PET-MAD-S 1.6 (machine-learned potential) run on antifluorite lithium telluride, +2.25% strain applied along the [001] axis finished: wavenumber of the lowest-lying optical phonon at the Brillouin zone centre (negative if imaginary) = 241.3 cm^-1
PET-OMat-S (machine-learned potential) run on ilmenite-type lithium niobate (space group R-3), (0001)-plane biaxial strain: -1.2% finished: cell volume per atom = 11.4 Å³ per atom; vs experimental value: unstrained LiNbO3 (R-3): volume 11.26 Å³/atom (diffraction)
DFT-PBE run on MgTiO3 (space group R3c), on the lattice of MgHfO3 finished: mean distance to the closest neighbouring atom = 1.927 Å, average of the 6 shortest interatomic distances from the Ti site = 2.081 Å
DFT-PBE run on RuNi (space group P4/mmm) finished: formation energy = 0.16 eV per atom
DFT-PBE run on cubic BaTiO3 (space group Pm-3m), -4.5% biaxial strain in the (110) plane, other dimensions held finished: calculated band gap = 1.77 eV; vs experimental value: unstrained BaTiO3 (Pm-3m): band gap 3.41 eV (thermal gap from high-temperature equilibrium conductivity (above 600 C), conductivity minimum vs PO2)
DFT (LDA) run on InScN2 (space group P3m1) finished: m_h* (harmonic average over directions) = 0.528 mₑ, G_Hill = 27.36 GPa, E_VRH = 74.34 GPa, second-order elastic constant C11 = 242.7 GPa, second-order elastic constant C12 = 148.6 GPa
DFT-PBE run on HfNiGe2Si2 (space group F222), at 4.5 GPa finished: longest Ge–neighbour distance in the first coordination sphere = 2.821 Å, relative change in volume ΔV/V_0 = -3.576 %
GW (G0W0 from PBE) run on Ba2ZrTiO6 (space group Fm-3m), +2% uniaxial strain along [001] finished: calculated lowest direct band-gap energy E_dir = 3.776 eV
HSE06@PBE run on PbMgSSe (space group P63mc) finished: calculated lowest direct band-gap energy E_dir = 2.538 eV
DFT-PBEsol run on Ni8CAs (space group P4/mmm) finished: formation energy = 0.60 eV per atom
MACE-MPA-0 (machine-learned potential) run on RhPd (space group P4/mmm) finished: cell volume per atom = 14.7 Å³ per atom
DFT-PBE run on Cs2OsCl3Br3 (space group Fmm2) (remark: doubtful: it includes the strain energy of another functional's geometry) finished: formation energy = -1.14 eV per atom
CHGNet 0.3.0 (machine-learned potential) run on Li2TiO3 (space group C2/c), -2.4% biaxial strain in the (001) plane, other dimensions held finished: total energy per atom referenced to zero strain = 8.018 meV per atom, mean in-plane normal stress in the tension-positive convention = -6.327 GPa
PW91 run on Heusler LuCu2In (space group Fm-3m) (remark: doubtful: it includes the strain energy of another functional's geometry) finished: formation energy = -0.29 eV per atom
PET-MAD-S 1.6 (machine-learned potential) run on MgCu2TiTe4 (space group I-4) finished: K_0 = 50 GPa
LDA (VWN) run on EuAl2 (space group Fd-3m) (remark: doubtful) finished: average DOS within approximately ±0.2 eV of the Fermi level = 1.151 states/eV per atom, spin polarisation near the Fermi level = 61.06 %
PET-OMat-S (machine-learned potential) run on MoAg (space group R-3m) finished: formation energy = 0.53 eV per atom
DFT (LDA) run on Ru2NiCu (space group Cm) finished: average of the 12 shortest interatomic distances from the Ru site = 2.575 Å
DFT-PBEsol run on LiBaBi (space group P-6m2) finished: cell volume per atom = 32.6 Å³ per atom
DFT (LDA) run on CdInS2Cl (space group P2/m) finished: cell volume per atom = 22.6 Å³ per atom
DFT-PBEsol run on ordered Ni2Si0.5Ge0.5 (space group P-6m2) finished: density = 8.417 g/cc, mean distance to the closest neighbouring atom = 2.323 Å, a-axis lattice constant = 3.923 Å, cell length c = 4.965 Å, average first-shell bond length around the Ni site = 2.515 Å
r2SCAN+SOC run on Ni3Ti-type HfPd3 (remark: doubtful: it includes the strain energy of another functional's geometry) finished: formation energy = -0.89 eV per atom; vs experimental value: formation enthalpy -354 kJ/mol
MACE-MPA-0 (machine-learned potential) run on Na2Li2OTe (space group R-3m) finished: cell volume per atom = 20.9 Å³ per atom
DFT-PBE run on MnFeNi6 (space group P4/mmm), +1% biaxial strain in the (001) plane finished: relative change in the (001) interplanar spacing = -1.123 %